At the HSE12 level, a (001)-oriented chromium antimony trisulfide surface [Pnma] (t_film = 18.8 Å) shows a computed band gap of 2.02 eV. Experiment gives bulk CrSbS3 (Pnma) a band gap of 0.9 eV (resistivity against temperature).
According to SG4, TaSr₂BaN₃ [Amm2] (remark: doubtful: it includes the strain energy of another functional's geometry) has a formation energy of -0.83 eV per atom.
At the DFT-PBEsol level, Cu substituting for Ni in ZrNiBi [F-43m] (1 in 8) shows a substitution energy of 1.36 eV.
According to DFT-r2SCAN, a neutral Mo-on-S antisite (Mo(S)) (site 2 of 3) in VMo₃S₆Se₂ [P-6m2] (36-atom simulation cell) has a net spin moment of the cell of 4.994 μB and a largest spin moment on one atom of 1.956 μB.
According to DFT-HSE06, Mo substituting for Ta in ScTaCr4 [F-43m] (12.5% Mo) has a density of states within about 0.4 eV of the Fermi level of 0.388 states/eV per atom.
At the DFT-PBEsol level, an As-for-C substitution (As(C)) in magnesium carbodiimide [R-3m] (1/8 substitution) shows a net spin moment of the cell of 1 μB and a largest spin moment on one atom of 0.230 μB.
At the DFT-r2SCAN level, a neutral missing K atom (v(K)) (6-fold site) in NaK₃P₂O₆F₂ [P-3m1] (28-atom simulation cell) (remark: doubtful: the moment doesn't fit the electron count, so bands are partly filled on this k-mesh) shows a net spin moment of the cell of 0.750 μB and a largest spin moment on one atom of 0.120 μB.
According to DFT-r2SCAN, Sr₂N₂Cl [C2/c] has a lattice constant a of 14.65 Å, a lattice constant b of 4.105 Å, a lattice constant c of 6.782 Å, a density of 3.979 g/cm³, a mean distance to the nearest neighbour of 2.086 Å and a β of the conventional cell of 102.4 °.
According to HISS, a (11-20)-oriented ZrSnBr₆ surface [R-3] (t_film = 17.1 Å) (remark: doubtful: it includes the strain energy of another functional's geometry) has a surface energy of 0.11 J/m².
At the DFT-HSE06 level, a Hg-for-Al substitution (Hg(Al)) (site 1 of 2) in D022 tantalum trialuminide [I4/mmm] (1/27 substitution) shows a substitution energy of 1.48 eV.
According to DFT-r2SCAN, a Ge-for-Si substitution (Ge(Si)) in Ru₃WSi₂ [P4/mmm] (12.5% Ge doping) has a lattice constant a of 2.876 Å, a lattice constant c of 9.572 Å, a mean distance from the doped site to its 8 nearest neighbours of 2.524 Å and a change in volume per atom of 0.884 %.
According to DFT-r2SCAN, a (101)-oriented Al₅Co₄V surface [P4/mmm] (t_film = 5.5 Å) (remark: doubtful) has a surface energy of 2.49 J/m².